Compound, Space group, Case, Theory, Remark, Result, lab value
santarosaite (CuB2O4), -, -, r2SCAN meta-GGA, -, modulus of rigidity 114 GPa; E 284 GPa, -
SnAlPt8Ge6, "Pm, monoclinic", -, r2SCAN meta-GGA, -, modulus of rigidity 62 GPa; E 164 GPa, -
Nb6Sc5N12, "R-3m, rhombohedral", -, r2SCAN meta-GGA, -, modulus of rigidity 190 GPa; E 464 GPa, -
Bi7Te8Se2Cl2, R-3m, (0001) surface, r2SCAN+rVV10, -, surface energy γ 0.1 J m⁻², -
LiAgGeF6, P-31c, -, HSE06 hybrid DFT, -, computed band-gap energy 4.8 eV, -
Ga4Si3P3N13, P-43n, -, HSE06 hybrid DFT, -, computed band-gap energy 4.3 eV, -
Bi4GaGe4O18As, "P1, triclinic", -, r2SCANh, -, ΔHf -1.6 eV atom⁻¹, -
AlIr3Si3, "P4_1, tetragonal", -, DFT (PBEsol), -, B0 213 GPa, -
Ga4LiAs3Se2, "I-4m2, tetragonal", -, r2SCAN+rVV10, -, ΔHf -0.7 eV atom⁻¹, -
Zn20Ge2Si18AsN39, "P1, triclinic", -, r2SCAN meta-GGA, -, density 5.05 g cm⁻³; energy relative to competing phases 81 meV per atom; cohesive energy of the solid 4.71 eV atom⁻¹, -
Mo2WTe6, "Cmcm, orthorhombic", -, a fit to the RPA's screening (on r2SCAN's bands), -, inverse screening length μ 1.30 Å⁻¹, -
ZnBeAsI, "Pna2_1, orthorhombic", -, r2SCAN+rVV10, -, volume 24 A^3/atom, -
Ni6La2Ca3, "R-3m, rhombohedral", -, r2SCAN+rVV10, the magnetic order is undecided, net magnetization 0.0 μ_B/atom, -
Ir2OsTi2Ge2, "I-42d, tetragonal", -, a fit to the RPA's screening (on r2SCAN's bands), -, inverse screening length μ 1.48 Å⁻¹, -
ZrSe2, "P6_3/mmc, hexagonal", -, HSE06 hybrid DFT, -, computed band-gap energy 0.6 eV, ZrSe2 (P-3m1): band gap = 1.18 eV
PbCs2Te2, "P-1, triclinic", -, r2SCAN meta-GGA, -, computed band-gap energy 1.6 eV, -
GeNbSe, "C2/m, monoclinic", (20-1) face, r2SCAN+rVV10, -, work function 4.9 eV, -
BaNb7O9, P4/mmm, -, r2SCAN meta-GGA, -, ΔHf -2.5 eV atom⁻¹, -
Cd3Cs2Te4, "Ibam, orthorhombic", -, r2SCAN+rVV10, -, computed band-gap energy 2.2 eV, "band gap = 2.45 eV (single crystal, direct, undoped)"
Cu12K3RbSe8, "P-3m1, trigonal", -, r2SCAN meta-GGA, -, volume 26 A^3/atom, -
CaAgAsS3, P213, -, r2SCAN meta-GGA, -, net magnetization 0.0 μ_B/atom, -
ErCs3As2, "Pccm, orthorhombic", -, r2SCAN meta-GGA, -, modulus of rigidity 7 GPa; E 18 GPa, -
Sr2Fe2GeO7, P21, -, r2SCAN+U, -, B0 85 GPa, -
CaCdBeSO4F4, "I-4m2, tetragonal", -, "r2SCAN+U, scaled to measurement", -, Mn²⁺ emission energy (r2SCAN+U) 2.65 eV, -